Computed values

With DFT (PBE), we obtain for skutterudite EuRu₄Sb₁₂ an average volume per atom of 24.4 Å³ per atom.
As measured, TaC (Fm-3m) has a bulk modulus of 330 GPa (298 K, isothermal). With vdW-DF-cx, we obtain for rock-salt TaC (Fm-3m) an incompressibility of 342 GPa.
Experiment gives BiSI (Pnma) a formation enthalpy of -120 kJ/mol, or -0.42 eV per atom (at 298 K, by electromotive force measurements). With MS2, we obtain for demicheleite-(I) (bismuth thioiodide) (#62) a formation energy from the elements of -0.41 eV per atom.
In the lab, LaB4 (P4/mbm) shows a volume of 11.21 Å³/atom (diffraction). Calculations on lanthanum tetraboride (#127) with BEEF-vdW yield an average volume per atom of 11.2 Å³ per atom.